DFT results

- Mo<sub>2</sub>ZrS<sub>3</sub>Te<sub>3</sub> in P3m1: rev-vdW-DF2 V/N 23 Å3/atom
- In<sub>4</sub>Ga<sub>3</sub>As<sub>6</sub>Sb in R3m: SevenNet-l3i5 (machine-learned potential) V/N 28 Å3/atom
- Sn<sub>2</sub>GeS<sub>6</sub> in R-3: optPBE-vdW V/N 23 Å3/atom
- Ga2Se3S2 in Cm: MACE-MPA-0+D3(BJ) (machine-learned potential) V/N 24 Å3/atom
- Nb<sub>2</sub>PbO<sub>6</sub> in C2/c: MACE-MPA-0 (machine-learned potential) V/N 14 Å3/atom [experiment: Nb2PbO6 (R3m): volume 13.62 Å³/atom (diffraction)]
- InAl<sub>3</sub>Sb<sub>2</sub>As<sub>2</sub> in R3m: mBEEF V/N 27 Å3/atom
- SrYAgSe<sub>3</sub> in Cmcm, biaxial ε<sub>∥</sub> = +0.5%, (100) plane: r2SCAN meta-GGA V/N 26 Å3/atom
- Sc<sub>2</sub>Si<sub>4</sub>O<sub>11</sub> in P-1, at 3 GPa: r²SCAN+D3(BJ) V/N 14 Å3/atom